DFT results

CO2 in Pbcn, at 8 GPa | DFT (LDA) (remark: without LO-TO splitting) | highest Γ-point phonon frequency: 2426 cm-1 [experimental value: CO2 (alpha-CO2 (cubic), Pa-3): highest zone-centre phonon 2344 cm⁻¹ (film, 65 K, infrared transmission spectroscopy)]
CuZrP2 in P4/nmm | DFT-PBEsol | electronic DOS in a window of about ±0.2 eV centered on the Fermi energy: 0.330 states/eV per atom | polycrystalline shear modulus in the Voigt-Reuss-Hill approximation: 71.31 GPa | VRH Young's modulus: 184.6 GPa | c11: 249.3 GPa | c12: 103.5 GPa | c13: 103.5 GPa
K2MnCl4Br2 in #139 | WC | highest spin magnetic moment among all atomic sites: 2.937 μB
Ta2MoSe4Te2 in #156 | DFT-r2SCAN | electronic DOS in a window of about ±0.2 eV centered on the Fermi energy: 0.637 states/eV per atom
chromium nickel fluoride (CrNiF6) in #148, -2% biaxial strain in the (0001) plane | r2SCAN0 | magnetic moment: 0.0 Bohr magnetons per atom
In2Ga3AlAs6 in C222, -1.5% biaxial strain in the (001) plane | evGW0@PBEsol | calculated band-gap energy: 1.1 eV
lead lanthanum tantalum oxide (Pb2LaTaO6) in #148 | HSE06+BSE | real part of the complex refractive index at 589 nm with excitonic effects: 2.576
LiMgPdSn-type CrFeCoGe | r2SCAN+rVV10 | softest optical mode frequency at q = 0 (negative if unstable): 234.2 cm-1
zircon-type LuVO4 in I41/amd, -1% uniaxial strain along [110] | DFT-HSE06 | calculated Eg (direct): 4.442 eV [experimental value: unstrained LuVO4 (I41/amd): band gap 3.8 eV (single crystal)]
Sc2GeO4 in #166 | DFT-PBEsol | directionally averaged hole effective mass (harmonic mean): 2.212 m₀
Pd-Sn compound Pd2Sn3 in #194, -3% biaxial strain in the (10-10) plane | SevenNet-l3i5 (machine-learned potential) | volume: 22 Å^3/atom
Ru-Co-Ni-Al compound Ru2CoNiAl4 in #123, P4/mmm order with 33% unlike pairs | vdW-DF2 | volume: 13 Å^3/atom
MnMo7 in P4/mmm, -0.8% biaxial strain in the (100) plane | PBEsol+DMFT | calculated band-gap energy: 0.0 eV
Sb4GaAs5 in #82 | LAK (remark: doubtful: it includes the strain energy of another functional's geometry) | formation energy: 0.1 eV per atom
potassium palladium nickel hydride (K2PdNiH6) in #164 | DFT-r2SCAN | c33: 173.6 GPa | c44: 6.13 GPa | VRH Poisson's ratio: 0.283
Sn2Ge2SSe3 in #65 | HSE03 | calculated band-gap energy: 0.0 eV